Simulation summary

θ-CuGa2 (P4/mmm), +3% biaxial strain in the (001) plane; PET-OMat-S (machine-learned potential); volume: 16.4 Å³ per atom [experiment: unstrained CuGa2 (P4/mmm): volume 15.59 Å³/atom (diffraction)]